Within r²SCAN, ZnWO4 in P2/c is found to have a lattice constant a of 4.674 Å, a lattice constant b of 5.725 Å, a lattice constant c of 4.912 Å, a density of 7.913 g/cm³, a mean distance to the nearest neighbour of 1.868 Å and a β of the conventional cell of 90.57 °. As measured, it has a = 4.693, b = 5.721, c = 4.928 Å (diffraction, on the paper's own axes) and a density of 7.872 g/cm³ (wolframite, 298 K, X-ray diffraction). intermetallic Zr₂InMg in P4/mmm was studied in PET-OMAD-S (machine-learned potential), where its shear modulus (Hill average) equals 35.20 GPa, its Young's modulus (Hill average) equals 90.82 GPa, its elastic constant C11 equals 104.0 GPa, its elastic constant C12 equals 60.88 GPa, its elastic constant C13 equals 52.29 GPa and its elastic constant C33 equals 109.8 GPa. Within WC, dinickel boride (Ni₂B) in C2/m is found to have a density of states within about 0.2 eV of the Fermi level of 0.464 states/eV per atom. RuO2 in P42/mnm (+5.4% shear strain between [110] and [001]) was studied in GFN1-xTB (tight binding), where its energy relative to the unstrained cell equals 7.178 meV/atom and its shear stress equals 4.005 GPa. intermetallic Y₂Cu₃Zn in R3̄m was studied in N12, where its density of states within about 0.2 eV of the Fermi level equals 0.677 states/eV per atom. the hafnium zirconium nitride Hf₂ZrN₂ in R3̄m was studied in GGA-PBEsol, where its resistivity times mean free path, ρλ (in the basal plane) equals 25.78 10⁻¹⁶ Ω m², its resistivity times mean free path, ρλ (along c) equals 15.66 10⁻¹⁶ Ω m², its Poisson's ratio (Hill average) equals 0.244, its longitudinal speed of sound in a polycrystal equals 5.847 km/s, its transverse speed of sound in a polycrystal equals 3.402 km/s and its elastic Debye temperature equals 468.5 K. the strontium palladium silver phosphide Sr₂PdAgP₂ in P6̄m2 was studied in PET-OMat-S (machine-learned potential), where its formation energy equals -0.87 eV per atom. the rubidium gold iodide RbAuI₂ in P6₃/mmc was studied in PET-OMAD-S (machine-learned potential), where its formation energy equals -0.76 eV per atom. dihafnium silicide (Hf₂Si) in I4/mcm (+2.4% (001) biaxial strain) was studied in BEEF-vdW (remark: doubtful), where its density of states within about 0.2 eV of the Fermi level equals 0.357 states/eV per atom. the barium thallium oxide Ba₂Tl₂O₅ in Ima2 (+2.4% (001) biaxial strain) was studied in GGA-PBEsol, where its energy relative to the unstrained cell equals 8.401 meV/atom and its mean in-plane stress, positive in tension equals 3.060 GPa. lithium iodide (LiI) in P3̄m1 (+1% [11̄00] uniaxial strain, lateral dimensions fixed) was studied in HSE06+D3, where its mean distance to the nearest neighbour equals 2.743 Å, its shortest distance from I to its first shell of neighbours equals 2.743 Å and its longest distance from I to its first shell of neighbours equals 2.819 Å. Nb2Ag in I4/mcm was studied in PET-OMat-S (machine-learned potential), where its elastic constant C11 equals 195.0 GPa, its elastic constant C12 equals 142.8 GPa, its elastic constant C13 equals 123.7 GPa, its elastic constant C33 equals 209.7 GPa and its elastic constant C44 equals 15.89 GPa. ordered In₀.₅Al₀.₅Sb in P4̄m2 (at 1 GPa) was studied in HSE06, where its calculated smallest direct gap equals 1.339 eV. intermetallic Ba₄Mg₃ZnAl₂ in Cm was studied in r2SCAN+SOC, where its calculated band gap equals 0.00 eV. RuPdSi in F-43m was studied in r²SCAN (remark: without LO-TO splitting), where its highest zone-center phonon frequency equals 366 cm⁻¹. Ga₄TeSeS₂ in Cm (+2% (100) biaxial strain) was studied in vdW-DF-C09, where its calculated band gap equals 0.32 eV.